Computed values

MACE-MPA-0 (machine-learned potential) run on FePd3 (space group No. 139) finished: GH = 65.90 GPa, Young's modulus E in the Hill approximation = 175.1 GPa, relative energy vs. the Pm-3m polymorph = 0.80 meV/atom, Poisson's ratio (Voigt–Reuss–Hill average) = 0.329, polycrystalline longitudinal elastic wave velocity vl = 4.945 km/s, transverse wave speed cT in a polycrystalline solid = 2.498 km/s
PET-OMat-S (machine-learned potential) run on Zr2WPtSi4 (space group Pm) finished: GH = 58.75 GPa, Young's modulus E in the Hill approximation = 156.1 GPa
DFT-PBE run on sodium tetrafluoroantimonate (space group No. 166) finished: GH = 21.75 GPa, Young's modulus E in the Hill approximation = 56.82 GPa, C11 = 99.21 GPa, C12 = 49.93 GPa, C13 = 27.06 GPa
PET-OMAD-S (machine-learned potential) run on HfS4W (space group No. 65) finished: GH = 33.75 GPa, Young's modulus E in the Hill approximation = 91.99 GPa
DFT (r2SCAN) run on Cd2HgTe3 (space group P3m1) finished: GH = 14.00 GPa, Young's modulus E in the Hill approximation = 37.63 GPa, C11 = 63.06 GPa, C12 = 31.02 GPa, C13 = 26.86 GPa
PET-OMat-S (machine-learned potential) run on Bi2CoFeO6 (space group No. 12) finished: GH = 32.11 GPa, Young's modulus E in the Hill approximation = 88.31 GPa
EAM (force field) run on α-tantalum finished: GH = 68.18 GPa, Young's modulus E in the Hill approximation = 182.9 GPa, C11 = 261.0 GPa, C12 = 158.1 GPa, C44 = 82.33 GPa, Poisson's ratio (Voigt–Reuss–Hill average) = 0.342; vs expt.: shear modulus = 68.9 GPa, Young's modulus = 186 GPa (bulk), C11 = 260.23 GPa (cubic, single crystal, 298 K), C12 = 154.46 GPa (cubic, single crystal, 298 K), C44 = 82 GPa (bcc, 300 K, adiabatic), Poisson's ratio = 0.342 (bcc)
PET-OMat-S (machine-learned potential) run on InAl2Sb2As (space group P3m1) finished: GH = 26.00 GPa, Young's modulus E in the Hill approximation = 66.07 GPa, C11 = 83.69 GPa, C12 = 30.87 GPa, C13 = 26.10 GPa, C33 = 99.05 GPa
PET-OMat-S (machine-learned potential) run on HfMoN2 (space group No. 164) finished: GH = 155.1 GPa, Young's modulus E in the Hill approximation = 391.4 GPa, C11 = 411.2 GPa, C12 = 115.2 GPa, C13 = 237.2 GPa, C33 = 573.4 GPa
PET-OMat-S (machine-learned potential) run on MgMnSe2 (space group No. 115) finished: GH = 13.23 GPa, Young's modulus E in the Hill approximation = 36.19 GPa, ω_max(Γ) of the simulation cell = 276.1 cm⁻¹, Poisson's ratio (Voigt–Reuss–Hill average) = 0.368, polycrystalline longitudinal elastic wave velocity vl = 4.106 km/s, transverse wave speed cT in a polycrystalline solid = 1.878 km/s
DFT (r2SCAN) run on 4H-germanium (space group No. 194) finished: GH = 55.63 GPa, Young's modulus E in the Hill approximation = 133.5 GPa, C11 = 155.2 GPa, C12 = 40.50 GPa, C13 = 25.81 GPa; vs expt.: Ge (Fd-3m): shear modulus = 54.5 GPa (isotropic aggregate from single-crystal elastic data), Young's modulus = 138 GPa
PET-OMat-S (machine-learned potential) run on Cu2PbS4Zr (space group No. 6) finished: GH = 30.34 GPa, Young's modulus E in the Hill approximation = 77.87 GPa, Poisson's ratio (Voigt–Reuss–Hill average) = 0.283, polycrystalline longitudinal elastic wave velocity vl = 4.213 km/s, transverse wave speed cT in a polycrystalline solid = 2.317 km/s, ΘD (elastic) = 281.7 K
DFT-PBE run on B1 lanthanum arsenide finished: GH = 40.03 GPa, Young's modulus E in the Hill approximation = 99.78 GPa, C11 = 150.5 GPa, C12 = 23.06 GPa, C44 = 29.05 GPa, Poisson's ratio (Voigt–Reuss–Hill average) = 0.246
PET-OMat-S (machine-learned potential) run on fluorite-type nickel disilicide finished: GH = 39.22 GPa, Young's modulus E in the Hill approximation = 107.7 GPa, C11 = 178.3 GPa, C12 = 122.8 GPa, C44 = 49.44 GPa
PET-OMAD-S (machine-learned potential) run on SnGe3Se4 (space group Cm) finished: GH = 24.43 GPa, Young's modulus E in the Hill approximation = 62.21 GPa
DFT-PBEsol run on Al3AsSb2 (space group No. 44) finished: GH = 31.88 GPa, Young's modulus E in the Hill approximation = 81.12 GPa, Poisson's ratio (Voigt–Reuss–Hill average) = 0.272, Vickers hardness predicted by an empirical model = 4.815 GPa, polycrystalline longitudinal elastic wave velocity vl = 4.980 km/s
MACE-MPA-0 (machine-learned potential) run on AlCu3In2O6 (space group No. 12) finished: GH = 45.85 GPa, Young's modulus E in the Hill approximation = 123.2 GPa, Poisson's ratio (Voigt–Reuss–Hill average) = 0.343, polycrystalline longitudinal elastic wave velocity vl = 5.747 km/s, transverse wave speed cT in a polycrystalline solid = 2.811 km/s, ΘD (elastic) = 400.2 K
PBE+D3(BJ) run on In4TeSeS2 (space group P3m1) finished: GH = 15.51 GPa, Young's modulus E in the Hill approximation = 39.56 GPa, C11 = 64.68 GPa, C12 = 21.48 GPa, C13 = 15.12 GPa
MACE-MPA-0 (machine-learned potential) run on NiPdPt2Si4 (space group No. 6) finished: GH = 70.97 GPa, Young's modulus E in the Hill approximation = 187.1 GPa
PET-OMat-S (machine-learned potential) run on manganese (space group No. 225) finished: GH = 60.38 GPa, Young's modulus E in the Hill approximation = 142.9 GPa, C11 = 96.48 GPa, C12 = 64.69 GPa, C44 = 134.4 GPa, Poisson's ratio (Voigt–Reuss–Hill average) = 0.184; vs expt.: Mn (α, I-43m): shear modulus = 79.5 GPa; Mn (α, complex cubic, I-43m): Young's modulus = 200 GPa, Poisson's ratio = 0.24
GFN1-xTB (tight binding) run on AsGa4P2Sb (space group No. 25) finished: GH = 29.81 GPa, Young's modulus E in the Hill approximation = 77.21 GPa, Poisson's ratio (Voigt–Reuss–Hill average) = 0.295, Vickers hardness predicted by an empirical model = 4.502 GPa, polycrystalline longitudinal elastic wave velocity vl = 4.731 km/s, transverse wave speed cT in a polycrystalline solid = 2.552 km/s
DFT-PBE run on B2 AlIr (space group No. 221) finished: GH = 89.37 GPa, Young's modulus E in the Hill approximation = 237.5 GPa, C11 = 302.2 GPa, C12 = 195.3 GPa, C44 = 126.1 GPa
MACE-MPA-0 (machine-learned potential) run on Bi2MgZr (space group No. 166) finished: GH = 19.92 GPa, Young's modulus E in the Hill approximation = 52.85 GPa, C11 = 83.07 GPa, C12 = 26.79 GPa, C13 = 44.58 GPa, C33 = 60.44 GPa
MACE-MPA-0 (machine-learned potential) run on CdBe4Au3 (space group R3) finished: GH = 42.03 GPa, Young's modulus E in the Hill approximation = 115.1 GPa, C11 = 198.4 GPa, C12 = 122.7 GPa, C13 = 121.9 GPa, C33 = 190.4 GPa
rigid-ion Morse (force field) run on MgZnSn2O6 (space group Pmc21) finished: GH = 94.18 GPa, Young's modulus E in the Hill approximation = 233.0 GPa, Poisson's ratio (Voigt–Reuss–Hill average) = 0.237, polycrystalline longitudinal elastic wave velocity vl = 6.545 km/s, transverse wave speed cT in a polycrystalline solid = 3.843 km/s, ΘD (elastic) = 570.0 K
DFT-PBE run on cubic perovskite lead hafnate finished: GH = 86.03 GPa, Young's modulus E in the Hill approximation = 219.7 GPa, C11 = 314.2 GPa, C12 = 89.32 GPa, C44 = 71.85 GPa, Poisson's ratio (Voigt–Reuss–Hill average) = 0.277
PET-OMat-S (machine-learned potential) run on Al5C4Si2Ta (space group No. 164) finished: GH = 54.22 GPa, Young's modulus E in the Hill approximation = 142.2 GPa, C11 = 267.9 GPa, C12 = 82.62 GPa, C13 = 50.84 GPa, C33 = 234.7 GPa
DFT-PBEsol run on yttrium bromide (space group No. 221) finished: GH = 14.94 GPa, Young's modulus E in the Hill approximation = 38.81 GPa, C11 = 84.74 GPa, C12 = 5.87 GPa, C44 = 6.73 GPa
PBE+D4 run on LiF (space group Fm-3m) finished: GH = 49.70 GPa, Young's modulus E in the Hill approximation = 121.0 GPa, C11 = 119.4 GPa, C12 = 47.23 GPa, C44 = 61.61 GPa; vs expt.: shear modulus = 51.5 GPa (treated as isotropic solid), Young's modulus = 113 GPa (polycrystal, 298 K), C11 = 111 GPa (rock-salt, single crystal, 293 K), C12 = 42.4 GPa (NaCl structure, single crystal, adiabatic, extrapolated to 0 K), C44 = 63.9 GPa (298 K, ultrasonic pulse superposition)
PET-OMat-S (machine-learned potential) run on Co3Fe (space group P-3m1) finished: GH = 54.67 GPa, Young's modulus E in the Hill approximation = 144.3 GPa, C11 = 238.6 GPa, C12 = 126.2 GPa, C13 = 55.80 GPa, C33 = 252.2 GPa
PET-OMat-S (machine-learned potential) run on CoFe3Ni5Pt3 (space group No. 25) finished: GH = 92.37 GPa, Young's modulus E in the Hill approximation = 228.9 GPa, Poisson's ratio (Voigt–Reuss–Hill average) = 0.239, polycrystalline longitudinal elastic wave velocity vl = 4.671 km/s, transverse wave speed cT in a polycrystalline solid = 2.735 km/s, ΘD (elastic) = 390.2 K
PET-OMAD-S (machine-learned potential) run on Ag2Au5 (space group No. 166) finished: GH = 26.77 GPa, Young's modulus E in the Hill approximation = 75.70 GPa, C11 = 191.6 GPa, C12 = 132.6 GPa, C13 = 119.1 GPa, C33 = 197.3 GPa